compound & symmetry & system & theory & remark & result & experiment \\
\hline
cubic barium zirconate & - & -3% biaxial strain in the (001) plane & GGA-PBE & - & volume per atom 14.6 Å³/atom & unstrained BaZrO3 (Pm-3m): volume = 14.73 Å³/atom (diffraction) \\
YAlO3 & R-3 & - & GGA-PBE & doubtful: it includes the strain energy of another functional's geometry & heat of formation -3.13 eV/atom & YAlO3 (perovskite, Pnma): formation enthalpy = -1813.4 kJ/mol (298 K) \\